We ran HSE06 on Pb4SSe2Te in F222 (+3% biaxial strain in the (110) plane) and found that its calculated energy band gap is 0.4 eV. When SrCu3 in R-3m is calculated with LDA (remark: doubtful: it includes the strain energy of another functional's geometry), the formation energy is 0.0 eV per atom. We ran GGA-PBEsol on lead zirconium oxide (Pb₂Zr₃O₈) in C2/m, No. 12 and found that its calculated energy band gap is 3.1 eV. When LaNi2S4 in I41/a is calculated with HSE06, the formation energy is -1.1 eV per atom. When CuGeP₂ in Pmm2, No. 25 is calculated with BEEF-vdW, the calculated energy band gap is 0.0 eV. We ran r2SCAN+D3(BJ)+SOC on francium potassium sodium phosphide (FrKNaP) in P-3m1, No. 164 (remark: doubtful: it relaxed to a cell whose proportions differ from the given one's by over 8%) and found that its effective mass of electrons is 0.15 m_e. We ran PET-OMAD-S+D3(BJ) (machine-learned potential) on C₇H₉NO₂S in P1, No. 1 and found that its atomic volume is 9 Å3/atom. Experiment gives it a volume of 10.14 Å³/atom (295 K, diffraction). When CH₃GeNO in Pnma, No. 62 is calculated with r2SCAN+D3(BJ), the effective mass of electrons is 1.26 m_e. When sodium zinc aluminum selenide (NaZn₂AlSe₄) in P1, No. 1 is calculated with GGA-PBEsol, the calculated density is 4.255 g/cm3, the avg. NN distance r_NN is 2.433 Å, the lattice parameter along the a axis is 6.878 Å, the b lattice parameter is 7.058 Å and the unit-cell edge length c is 8.411 Å. We ran SevenNet-l3i5 (machine-learned potential) on indium gallium magnesium selenide (InGaMgSe₄) in R3m, No. 160 and found that its second-order elastic constant C44 is 5.90 GPa, its Poisson's ratio (Voigt–Reuss–Hill average) is 0.318, its speed of sound (longitudinal, polycrystalline) is 2.873 km s⁻¹, its S-wave velocity of the polycrystalline material is 1.483 km s⁻¹ and its Θ_D (elastic) is 163.4 K. We ran PET-OMAD-S (machine-learned potential) on BiAsTe in Pnma and found that its atomic volume is 28 Å3/atom. We ran GGA-PBEsol on PbMgSSe in P-6m2, No. 187 (under biaxial strain of +0.8% in the (0001) plane) and found that its atomic volume is 23 Å3/atom. When Sr2Ga2Bi in Cmmm (+3% biaxial strain in the (001) plane) is calculated with HSEsol+SOC, the atomic volume is 29 Å3/atom. When ZrCo₂Zn intermetallic in Fm-3m, No. 225 is calculated with GGA-PBEsol, the atomic volume is 13 Å3/atom. When TiBrI2 in Ama2 is calculated with HSE06+D3(BJ), the max. atomic spin moment m_s is 0.929 μ_B. When platinum silicide (Pt₂Si) in Fm-3m, No. 225 is calculated with GGA-PBEsol, the calculated density is 15.23 g/cm3, the avg. NN distance r_NN is 2.456 Å, the lattice parameter along the a axis is 5.671 Å and the average of the 4 shortest interatomic distances from the Pt site is 2.456 Å. As measured, Pt2Si (I4/mmm) has a density of 16.268 g/cm³ (X-ray).